Computed values

Crystal	Symmetry	System	Method	Result	experiment
B1 table salt	-	-	PET-OMAD-S (machine-learned potential)	E_form -1.83 eV/atom	formation enthalpy -411.2 kJ/mol (298 K, Kubaschewski thermochemical tables)
Mn4Bi3As	P-6m2	-	revTPSS	computed VBM–CBM gap 0.00 eV	-
ZrNb2MoN4	P2/m	fixed TiNb2MoN4 cell	PBE	computed VBM–CBM gap 0.00 eV	-
Sr3Hf2NbO9	P4/mmm	-	SevenNet-0 (machine-learned potential)	elastic constant C44 61.42 GPa; Hill-averaged Poisson ratio 0.292; longitudinal wave velocity of the polycrystalline aggregate 6.322 km/s; aggregate shear-wave velocity VS 3.427 km/s; θD^el 471.6 K	-
SrCuP	P6_3/mmc	-	PBE	cell volume per atom 21.2 Å3/atom	-
Mg4SnSiO8	P3m1	-	PBEsol	computed VBM–CBM gap 2.93 eV	-
SrCaZrFeO6	F-43m	-	PBE	cell volume per atom 12.3 Å3/atom	-
KLaV2O6	P4/mmm	-	PBE	net magnetization 0.18 μB per atom	-
ordered Si0.5Sn0.5	Pm-3m	-	PBE	cell volume per atom 21.5 Å3/atom	-
ordered Hf0.5Ti0.5Si2	F222	uniaxial strain ε = +2% along [001]	MACE-MPA-0 (machine-learned potential)	cell volume per atom 15.3 Å3/atom	-
alpha-silicon nitride	-	uniaxial strain ε = +0.5% along [1-100]	MACE-MPA-0+D3(BJ) (machine-learned potential)	strain-induced change in total energy 0.274 meV/atom; σ (uniaxial, tension positive) 1.698 GPa	-
phosphorus triiodide	R-3	at a pressure of 2 GPa	r²SCAN+D3(BJ)	computed VBM–CBM gap 1.99 eV	-
GeO2	P6422	on the lattice of TiO2	HSE06	computed VBM–CBM gap 3.26 eV	unstrained GeO2 (rutile, P42/mnm): band gap 4.68 eV (10 K, optical absorption)
TiMoN2	P3m1	-	PBE	electronic density of states near the Fermi level (within about 0.4 eV) 0.452 states/eV per atom	-
Li4Ti2PbSiO10	P-4m2	on the lattice of Li4Ti2SiGeO10	r2SCAN	average electron effective mass 2.44 m0	-
Mg2CdZnO4	P4mm	-	PBEsol	E_form -1.92 eV/atom	-